DFT results

PbSnZnSe$_{3}$ (space group P3m1)
functional: TASK
calculated smallest direct gap: 2.131 eV

BaYLiS$_{3}$ (space group P2$_{1}$/m)
functional: DFT-r2SCAN
volume: 25 Å³ per atom

ordered CGe$_{0.5}$Si$_{0.5}$ (space group R3m)
functional: r²SCAN+rVV10
volume: 12 Å³ per atom

InPd4BiSb2 (space group Cc)
functional: DFT-HSE06
calculated band gap: 0.0 eV

CaVNO$_{2}$ (space group I4/mcm)
functional: DFT-PBEsol
formation energy: -2.1 eV per atom

Nb3TiGe2Sn2 (space group P3m1)
functional: DFT-HSE06
volume: 19 Å³ per atom

chalcopyrite silver aluminum selenide, uniaxial strain ε = +0.5% along [001]
functional: WC
volume: 24 Å³ per atom
expt.: unstrained AgAlSe2 (I-42d): volume 23.83 Å³/atom (diffraction)

WInO4 (space group P-3m1), -1% biaxial strain in the (10-10) plane
functional: PET-OMat-S (machine-learned potential)
volume: 19 Å³ per atom

Ru$_{2}$Ge (space group P$\bar{6}$2m)
functional: HISS+SOC
calculated band gap: 0.0 eV

Sb4Al3P6As (space group R3m)
functional: DFT-r2SCAN
density: 3.445 g/cm³
mean distance to the nearest neighbour: 2.482 Å
lattice constant a: 3.782 Å
lattice constant c: 96.74 Å
mean distance from the Sb site to its 4 nearest neighbours: 2.893 Å

Mo2Au (space group I4/mmm), at 20 GPa
functional: DFT (LDA)
volume: 14 Å³ per atom

lithium iron(III) oxide (space group I4$_{1}$/amd)
functional: DFT-PBEsol
formation energy: -1.6 eV per atom
expt.: LiFeO2 (alloy, Fm-3m): formation enthalpy -750.7 kJ/mol (solution calorimetry)